Within GGA-PBEsol, a Pb-on-Ga substitution in Ga2Al2GeO8 (C2/m) (1 out of 4) is found to have a calculated largest spacing between adjacent energy levels near the Fermi level of 1.196 eV and a calculated HOMO-LUMO gap of 0.000 eV.
Within PBE0@PBE, BaLaGaO4 (I4mm) is found to have a calculated largest spacing between adjacent energy levels near the Fermi level of 5.614 eV and a calculated HOMO-LUMO gap of 5.614 eV.
Within rSCAN, a neutral O monovacancy (site 5 of 6) in ordered Hf0.75Zr0.25O2 (Pmm2) (24 atoms per supercell) is found to have a calculated largest spacing between adjacent energy levels near the Fermi level of 2.691 eV and a calculated HOMO-LUMO gap of 1.248 eV.
WMoSe2Te2 (P-6m2) was studied in rev-vdW-DF2, where its calculated largest spacing between adjacent energy levels near the Fermi level equals 0.455 eV and its calculated HOMO-LUMO gap equals 0.455 eV.
Within PBE0, As substituting for S (next to 3 Sn) in TiSnS2Se2 (P3m1) (1 in 8) (remark: doubtful) is found to have a calculated largest spacing between adjacent energy levels near the Fermi level of 0.389 eV, a M_tot per cell of 1 Bohr magnetons and a max. atomic spin moment m_s of 0.249 Bohr magnetons.
Within HSE06@PBE, a N-on-O substitution (site 1 of 2) in Li2TaNbO6 (R3) (1 out of 24) is found to have a calculated largest spacing between adjacent energy levels near the Fermi level of 2.837 eV, a calculated HOMO-LUMO gap of 2.347 eV, a M_tot per cell of 1 Bohr magnetons and a max. atomic spin moment m_s of 0.259 Bohr magnetons.
Within GGA-PBEsol, In2GaAlAs4 (I-4) is found to have a calculated largest spacing between adjacent energy levels near the Fermi level of 0.346 eV and a calculated HOMO-LUMO gap of 0.346 eV.
P substituting for Se (next to 3 Ga) in InGaSe2 (P63mc) (under -1.5% of biaxial strain in the (0001) plane, 6.25% P) was studied in HSE06+D3(BJ), where its calculated largest spacing between adjacent energy levels near the Fermi level equals 1.087 eV and its calculated HOMO-LUMO gap equals 0.000 eV.
In experiments on undoped Ag3SbS3 (pyrargyrite, R3c), the band gap is 1.8 eV. Within HSE06+D3(BJ), an As-on-Sb substitution in pyrargyrite (silver orthothioantimonite) (1 out of 6) is found to have a calculated largest spacing between adjacent energy levels near the Fermi level of 1.799 eV and a calculated HOMO-LUMO gap of 1.799 eV.
W2S3Se (P3m1) was studied in PBE+D3(BJ), where its calculated largest spacing between adjacent energy levels near the Fermi level equals 0.651 eV and its calculated HOMO-LUMO gap equals 0.651 eV.
Within HSE06@PBE, ZnSe2O5 (Pbcn) is found to have a calculated largest spacing between adjacent energy levels near the Fermi level of 4.288 eV and a calculated HOMO-LUMO gap of 4.288 eV.
ordered Ge2.5Si0.5N4 (Pm) was studied in HSE06 hybrid DFT, where its calculated largest spacing between adjacent energy levels near the Fermi level equals 4.124 eV and its calculated HOMO-LUMO gap equals 4.124 eV.
Mg2TiGeO6 (R3) was studied in GGA-PBEsol, where its calculated largest spacing between adjacent energy levels near the Fermi level equals 3.250 eV and its calculated HOMO-LUMO gap equals 3.250 eV.
Al5AsSb4 (R3m) was studied in GGA-PBEsol, where its calculated largest spacing between adjacent energy levels near the Fermi level equals 0.391 eV and its calculated HOMO-LUMO gap equals 0.391 eV.
Within rVV10, an I-on-S substitution (site 4 of 9) in Hf3Zr2S9Se (Cm) (1 out of 18) is found to have a calculated largest spacing between adjacent energy levels near the Fermi level of 0.922 eV and a calculated HOMO-LUMO gap of 0.000 eV.
A neutral N monovacancy (site 2 of 4) in GeSi2N4 (P21/m) (28 atoms per supercell) was studied in HSE06 hybrid DFT (remark: doubtful: the k-mesh, or the interpolation on it, may be too coarse), where its calculated largest spacing between adjacent energy levels near the Fermi level equals 2.051 eV, its calculated HOMO-LUMO gap equals 0.000 eV, its M_tot per cell equals 0.000 Bohr magnetons and its max. atomic spin moment m_s equals 0.000 Bohr magnetons.
Experiment gives undoped BaZr0.5Sn0.5O3 (alloy, Pm-3m) a band gap of 4.2 eV (UV-vis diffuse reflectance at room temperature). A Bi-on-Zr substitution in Ba2ZrSnO6 (P4/mmm) (1 out of 4) was studied in vdW-DF-cx (remark: doubtful), where its calculated largest spacing between adjacent energy levels near the Fermi level equals 0.695 eV.
Experiment gives unstrained TiO2 (anatase, I41/amd) a band gap of 3.2 eV (bulk). Within HSEsol, anatase titania (I41/amd) (+0.75% biaxial strain in the (001) plane) is found to have a calculated largest spacing between adjacent energy levels near the Fermi level of 3.437 eV and a calculated HOMO-LUMO gap of 3.437 eV.
Experiment gives InGaZnO4 (phase not stated) a band gap of 3.4 eV. Within r²SCANh, indium gallium zinc oxide (R3m) is found to have a calculated largest spacing between adjacent energy levels near the Fermi level of 2.793 eV and a calculated HOMO-LUMO gap of 2.793 eV.
Within HSEsol, a neutral N monovacancy (next to 3 Al and 1 Ga) in YGaAl2N4 (P3m1) (32 atoms per supercell) is found to have a calculated largest spacing between adjacent energy levels near the Fermi level of 2.264 eV, a calculated HOMO-LUMO gap of 0.000 eV, a M_tot per cell of 1 Bohr magnetons and a max. atomic spin moment m_s of 0.056 Bohr magnetons.
NaNbSe2 (P63/mmc) (+1.2% biaxial strain in the (0001) plane) was studied in HSE06 hybrid DFT (remark: doubtful), where its calculated largest spacing between adjacent energy levels near the Fermi level equals 0.962 eV.
When Si0.8Ge0.2 (alloy, amorphous) is measured, the optical gap is 1.62 eV (film, hydrogenated (a-Si1-xGex:H), glow discharge). A neutral Si interstitial in GeSi4 (C2) (30-atom cell) was studied in GGA-PBE, where its calculated largest spacing between adjacent energy levels near the Fermi level equals 0.561 eV and its calculated HOMO-LUMO gap equals 0.000 eV.
Within LAK, HfZrO4 (P-4m2) is found to have a calculated largest spacing between adjacent energy levels near the Fermi level of 4.931 eV and a calculated HOMO-LUMO gap of 4.931 eV.
In experiments on undoped BN (P-6m2), the optical gap is 6.04 eV (deep-UV cryogenic micro-photoluminescence of the exciton). Within DFT-LDA, neutral F in an interstitial position in boron nitride (P-6m2) (36 atoms per supercell) (remark: doubtful: the moment doesn't fit the electron count, so bands are partly filled on this k-mesh) is found to have a calculated largest spacing between adjacent energy levels near the Fermi level of 4.157 eV and a calculated HOMO-LUMO gap of 0.000 eV.